First-principles data

TiCuZnAl [F-43m]
functional: rev-vdW-DF2
V/N: 14 Å3/atom

monoclinic VAg2PO6 [C2/m], -2% isotropic strain within the (010) plane
functional: r2SCAN meta-GGA
V/N: 12 Å3/atom
measured: unstrained VAg2PO6 (C2/m): volume = 12.33 Å³/atom (diffraction)

orthorhombic FeS2, under 2 GPa
functional: r2SCAN meta-GGA
V/N: 13 Å3/atom
measured: FeS2 (Pnnm) at ambient pressure: volume = 13.61 Å³/atom (diffraction)

orthorhombic CuSi2P3 [Imm2], under 12 GPa
functional: SOGGA
V/N: 16 Å3/atom

cubic In2CaO4 [Fd-3m]
functional: MS0
V/N: 14 Å3/atom

tetragonal CdO [I4/m]
functional: r2SCAN meta-GGA
V/N: 19 Å3/atom
measured: CdO (Fm-3m): volume = 12.94 Å³/atom (diffraction)

cubic Al4N3P [P-43m]
functional: r2SCAN meta-GGA
V/N: 13 Å3/atom

rhombohedral HfSc2MgO6 [R-3]
functional: r2SCAN meta-GGA
V/N: 12 Å3/atom

Sr4Pd4Sb3As [Imm2]
functional: HSE06 hybrid DFT
V/N: 27 Å3/atom

cubic InIrTaLi [F-43m]
functional: r2SCAN meta-GGA
V/N: 16 Å3/atom

La2ZnO4 [I4/mmm]
functional: HSE06 hybrid DFT
V/N: 15 Å3/atom

hexagonal CsIBr2 [P63/mmc]
functional: DFT (PBEsol)
V/N: 59 Å3/atom

orthorhombic AlZr2Si2 [Immm]
functional: HSEsol
V/N: 17 Å3/atom

tetragonal Sc2BaAs2 [I4/mmm]
functional: PET-MAD-S 1.6 (machine-learned potential)
V/N: 27 Å3/atom

hexagonal ZrTa3N4 [P-6m2]
functional: PET-MAD-S 1.6 (machine-learned potential)
V/N: 11 Å3/atom

Li2Te [P63/mmc]
functional: DFT (PBEsol)
V/N: 22 Å3/atom
measured: Li2Te (Fm-3m): volume = 22.93 Å³/atom (diffraction)